Calculated properties

[r²SCAN] Ag2Al (Cmmm, orthorhombic): computed band-gap energy = 0.00 eV
[DFT-LDA] HgAlSBr (P3m1): B0 = 27 GPa
[HSE12s] LuPdCuSn (F-43m, cubic), in the ScPdCuSn lattice: frequency of the lowest Γ-point optical mode (negative values denote imaginary frequencies) = 116.8 cm-1
[r²SCAN] InAl3N4 (P3m1), +0.8% biaxial strain in the (0001) plane: strain component in the direction normal to (0001) = -0.443 %
[r²SCAN] SiC (Imm2), +3% biaxial strain in the (001) plane: mean atomic volume = 11.8 Å^3/atom [lab value: unstrained SiC (R3m): volume 10.33 Å³/atom (diffraction)]
[r2SCAN+D4+SOC] La6As2Se3S (C2, monoclinic), in the La6P2Se3S lattice: DOS near EF (about ±0.4 eV) = 0.463 states/eV per atom
[GGA-PBEsol] Ta4Nb3V (P4/mmm) (remark: without LO-TO splitting): highest optical phonon frequency at Γ = 221 cm-1
[vdW-DF] ZrInSeS (R3m, rhombohedral) (remark: doubtful: it includes the strain energy of another functional's geometry): ΔEf = -1.20 eV/atom
[LDA (VWN)] Sc3ZrCu2 (P4/mmm, tetragonal), -2.4% isotropic strain within the (001) plane: DOS near EF (about ±0.2 eV) = 1.000 states/eV per atom
[PET-OMat-S (machine-learned potential)] WFeCoSi (F-43m, cubic), in the NbFeCoSi lattice (remark: without LO-TO splitting): highest optical phonon frequency at Γ = 250 cm-1
[r2SCAN+SOC] Hg4SiGe3Te4 (P3m1, trigonal), -0.75% isotropic strain within the (0001) plane: computed band-gap energy = 0.00 eV
[PBEsol+D3(BJ)] chalcopyrite magnesium germanium phosphide (remark: doubtful): ε(0) = 11.8
[r²SCAN] Al2Ga2PAs3 (Pmm2, orthorhombic): frequency of the lowest Γ-point optical mode (negative values denote imaginary frequencies) = 73.02 cm-1
[GGA-PBEsol] CmNi2 (Fd-3m) (remark: not the ground state; without LO-TO splitting): highest optical phonon frequency at Γ = 277 cm-1
[r2SCAN0] Hf3SSe5 (P3m1, trigonal): computed band-gap energy = 2.07 eV
[HSE] LuB2C2 (I4/mcm, tetragonal): ΔEf = -0.45 eV/atom
[r2SCAN+D4] Bi4SeTe5 (C2/m): harmonic mean of the directional hole effective masses = 0.210 m_0
[GGA-PBEsol] NiGeN2 (P6_3/mmc, hexagonal): mean atomic volume = 10.2 Å^3/atom
[GGA-PBEsol] SrLa2Hg3 (P4/mmm, tetragonal): mean atomic volume = 29.0 Å^3/atom
[HSE] LiCdTeI (R3m), on the lattice of LiMgTeI: computed lowest direct bandgap = 2.361 eV
[PBEsol+SOC] Rb2AuH5 (I4mm, tetragonal): CBM effective mass = 1.06 m_0
[DFT-LDA] V2PdCu (P4/mmm), on the lattice of V2NiCu: DOS near EF (about ±0.2 eV) = 0.934 states/eV per atom, Fermi velocity averaged over the Fermi surface = 3.795 10⁵ m/s
[B3LYP] Mg2CdZnO4 (P4mm, tetragonal), -1.5% isotropic strain within the (001) plane: computed band-gap energy = 2.22 eV
[PET-MAD-S 1.6 (machine-learned potential)] Ga6As5Sb (P3m1, trigonal): mean atomic volume = 23.8 Å^3/atom
[GGA-PBEsol] SrMgAgSn2 (I-4m2, tetragonal), under uniaxial strain of +3% in the [001] direction: DOS near EF (about ±0.2 eV) = 0.226 states/eV per atom, elastic strain energy = 5.251 meV/atom, stress along the uniaxial loading direction (positive for tension) = 2.115 GPa
[r²SCAN] ZrTiVN3 (Imm2, orthorhombic): ΔEf = -1.62 eV/atom
[r²SCAN] Ag3VS2Se2 (Cmm2, orthorhombic), in the Na3VS2Se2 lattice: mean distance to the closest neighbouring atom = 2.445 Å, average nearest-neighbor distance at the 4-coordinate Ag site = 2.846 Å
[MGGAC] Ti3RhMn2 (P4/mmm, tetragonal): DOS near EF (about ±0.4 eV) = 0.544 states/eV per atom, spin polarization P close to the Fermi level = -55.47 %, highest spin moment of any atom = 0.734 μ_B
[r²SCAN] MgBeZn2Te4 (R3m, rhombohedral), -2.4% isotropic strain within the (10-10) plane: frequency of the lowest Γ-point optical mode (negative values denote imaginary frequencies) = 31.69 cm-1
[PET-OMat-S (machine-learned potential)] D022 NbPd3 (I4/mmm, tetragonal), -1% isotropic strain within the (110) plane: frequency of the lowest Γ-point optical mode (negative values denote imaginary frequencies) = 149.0 cm-1
[GGA-PBEsol] Ba2MgAs2 (Cmc2_1, orthorhombic): ΔEf = -1.06 eV/atom
[DFT-LDA] Y2GeSi2 (Immm, orthorhombic): mean atomic volume = 19.5 Å^3/atom